Computed values

According to DFT (PBE), BaSeS (#9) has a transverse elastic wave velocity in the polycrystal of 1.692 km/s and a Debye temperature ΘD from the average sound velocity of 177.9 K.
Experiment gives SnS2 (P-3m1) an electron affinity of 4.2 eV. According to r2SCAN+D3(BJ), the (110) surface of SnS2 (I-42d) (9.5 Å film) has an electron affinity (EA) of 4.75 eV.
Measurements on BaS (Fm-3m) find a volume of 32.58 Å³/atom (diffraction). At the DFT (PBE) level, rock-salt barium monosulfide shows a volume of 34.1 Å³/atom.
According to MACE-MPA-0 (machine-learned potential), the ZnSn₂O₅(001) surface (#63) (5.2 Å thick film) has a surface energy σ of 1.61 J/m^2.
According to SCAN, a neutral zirconium vacancy defect (Vac(Zr)) in AlB2-type zirconium boride (#191) (cell size N_atoms = 24) has a density of states within about 0.4 eV of the Fermi energy of 0.171 states/eV per atom.
According to DFT (PBEsol), Y4O4Br3Cl (I4mm) (remark: doubtful: it includes the strain energy of another functional's geometry) has an YOCl–YOBr mixing energy (P4/nmm endmembers as reference) of 7.396 meV atom⁻¹.
At the SevenNet-0 (machine-learned potential) level, Pt₃ZnSO₅ (#6) shows an E_f of -0.54 eV/atom.
At the DFT (PBEsol) level, the (100) surface of YFeNiSi2 (I-4m2) (5.8 Å film) (remark: doubtful) shows a density of states within about 0.2 eV of the Fermi energy of 0.860 states/eV per atom.
According to DFT-LDA, a two-dimensional crystal of Ga₂SeS (#160) (1L nanosheet) (remark: doubtful) has an electron affinity (EA) of 4.20 eV.
According to r2SCAN meta-GGA, CuAl₃ (#12) has a density of states within about 0.4 eV of the Fermi energy of 0.320 states/eV per atom.
According to DFT (PBE), tellurium incorporated on the sulfur sublattice (Te(S)) (site 2 of 2) in molybdenum sulfoselenide (MoSeS) (#12) (substitution level 1/8) (remark: doubtful: it includes the strain energy of another functional's geometry) has a ΔE_sub of 1.04 eV.
At the DFT (PBEsol) level, NaCl-type hafnium(IV) carbide shows a volume of 12.3 Å³/atom.
According to r2SCAN meta-GGA, Mo₃B (#63) has a density of states within about 0.4 eV of the Fermi energy of 0.602 states/eV per atom.
At the LAK level, boron incorporated on the nitrogen sublattice (B(N)) in zirconium(III) nitride (ZrN) (#194) (doped at 1 in 18, biaxially strained by +0.8% in the (0001) plane) shows a density of states within about 0.4 eV of the Fermi energy of 0.262 states/eV per atom.
In experiments on BaMnO3 (P63/mmc), a = 5.7, c = 4.816 Å (295 K, powder X-ray diffraction). In experiments on BaMnO3 (β, hexagonal, P63/mmc), the density is 6.07 g/cm³ (pycnometry). At the r2SCAN meta-GGA level, 2H-barium manganese trioxide (#194) shows a mass per unit volume of 5.810 g/cm^3, an average nearest-neighbour interatomic distance of 2.095 Å, a unit cell dimension a of 5.702 Å, a c-axis lattice parameter of 4.877 Å and a mean bond length at the Mn site for 6-fold coordination of 1.905 Å.
At the r2SCAN meta-GGA level, tungsten digermanide (WGe₂) (#139) shows an E_f of 0.12 eV/atom.
According to r2SCAN meta-GGA, the (11-20) surface of Al4P2AsSb (R3m) (10.1 Å film) has a surface energy σ of 0.75 J/m^2.
According to DFT (PBE), Mg₂Cd₂S₃Se (#65) (biaxial ε∥ = -1% on (010) ≡ {001}_tet) has a unit cell dimension a of 7.623 Å, a b-axis length of 10.99 Å and a c-axis lattice parameter of 3.810 Å.
According to MACE-MPA-0 (machine-learned potential), Ta₂Nb₃VN₆ (#143) has a bulk modulus K of 260 GPa.
According to DFT (PBEsol), copper incorporated on the zinc sublattice (Cu(Zn)) in SrZn₂P₂ (#164) (substitution level 1/12) has a ΔE_sub of 0.66 eV.
At the PBE+D3(BJ) level, a two-dimensional crystal of CdZnCl₄ (#12) (2-layer stack) shows an electron affinity (EA) of 3.92 eV.
At the r2SCAN meta-GGA level, TaIrO4 (Pmn21) shows a density of states within about 0.4 eV of the Fermi energy of 0.300 states/eV per atom.
According to vdW-DF-cx, a two-dimensional crystal of BiSbS₃ (#8) (2-layer stack) (remark: doubtful) has an electron affinity (EA) of 5.03 eV.
At the PET-MAD-S 1.6 (machine-learned potential) level, a (100) slab of niobium diarsenide (NbAs₂) (#12) (4.1 Å thick film) shows a surface energy σ of 1.10 J/m^2.